AcBa<sub>2</sub>ClN<sub>2</sub> [Cm, #8] / hybrid DFT (HSE06) / calculated least direct gap 1.66 eV / calculated band gap with spin-orbit coupling 1.47 eV
O<sub>6</sub>Se<sub>2</sub>Sn [P-3, #147] / hybrid DFT (HSE06) / calculated least direct gap 4.52 eV
Bi<sub>4</sub>O<sub>7</sub> [P2<sub>1</sub>2<sub>1</sub>2<sub>1</sub>, #19] / hybrid DFT (HSE06) / calculated least direct gap 2.02 eV / calculated band gap with spin-orbit coupling 1.86 eV; vs measured: Bi4O7 (P-1): band gap 1.89 eV (optical gap quoted from earlier work)
C<sub>2</sub>Na<sub>2</sub>O<sub>4</sub> [I4<sub>1</sub>/amd, #141] / hybrid DFT (HSE06) / calculated least direct gap 6.25 eV
NaCdSb [Pnma] / hybrid DFT (HSE06) / calculated least direct gap 0.61 eV
NaCdF3 [R-3] / DFT (r2SCAN) / calculated least direct gap 4.64 eV
Se<sub>2</sub>Zr [R-3m, #166] / hybrid DFT (HSE06) / calculated least direct gap 1.84 eV; vs measured: Se2Zr (P-3m1): smallest direct gap 1.61 eV
Ca<sub>2</sub>GaMgN<sub>3</sub> [Cm, #8] / hybrid DFT (HSE06) / calculated least direct gap 1.89 eV
ZnSbAs [Pna21] / hybrid DFT (HSE06) / calculated least direct gap 1.30 eV
CuLiS<sub>3</sub>Zr [Cmcm, #63] / hybrid DFT (HSE06) / calculated least direct gap 1.31 eV
CuLuS<sub>2</sub> [P3m1, #156] / hybrid DFT (HSE06) / calculated least direct gap 3.13 eV
BaF<sub>6</sub>LaTl [I4mm, #107] / DFT (PBEsol) / calculated least direct gap 4.35 eV
CuGaSSe [I2<sub>1</sub>2<sub>1</sub>2<sub>1</sub>, #24] / hybrid DFT (HSE06) / calculated least direct gap 1.74 eV; vs measured: CuGaSSe (I-42d): optical gap 1.92 eV (temperature not clearly stated, probably 77 K, absorption)
BaSrTi2O6 [P63/mmc] / r2SCAN+rVV10 / calculated least direct gap 2.18 eV; vs measured: BaSrTi2O6 (alloy, Pm-3m): smallest direct gap 3.96 eV (film, optical transmittance)
Ce<sub>2</sub>N<sub>3</sub>Na [Immm, #71] / hybrid DFT (HSE06) / calculated least direct gap 2.47 eV
CdLiSb [F-43m, #216] / hybrid DFT (HSE06) / calculated least direct gap 0.98 eV
Ba2(O2)F2 [C2/m] / hybrid DFT (HSE06) / calculated least direct gap 4.48 eV
AlInSe<sub>3</sub> [Cmc2<sub>1</sub>, #36] / HSE06+D3 / calculated least direct gap 2.20 eV / density 5.13 g/cm³ / energy above competing phases 9 meV/atom
Cd4BeS5 [I-4] / hybrid DFT (HSE06) / calculated least direct gap 2.59 eV / density 4.53 g/cm³ / energy above competing phases 31 meV/atom
BeCl<sub>2</sub> [P-4m2, #115] / r2SCAN+rVV10 / calculated least direct gap 5.92 eV
LiPt<sub>2</sub>S<sub>3</sub> [P6<sub>3</sub>mc, #186] / r2SCAN+rVV10 / calculated least direct gap 1.12 eV
λ-O<sub>5</sub>Ta<sub>2</sub> / DFT (r2SCAN) / calculated least direct gap 2.69 eV; vs measured: O5Ta2 (Amm2): band gap 4.0 eV (powder, diffuse reflectance)
AlCu<sub>2</sub>GaTe<sub>4</sub> [I-4, #82] / hybrid DFT (HSE06) / calculated least direct gap 1.68 eV / density 5.51 g/cm³; vs measured: AlCu2GaTe4 (alloy, I-42d): band gap 1.65 eV (film, optical absorption)
Cu<sub>2</sub>Se<sub>4</sub>W [I-42m, #121] / HSE06+D3 / calculated least direct gap 2.10 eV / density 6.68 g/cm³ / energy above competing phases 91 meV/atom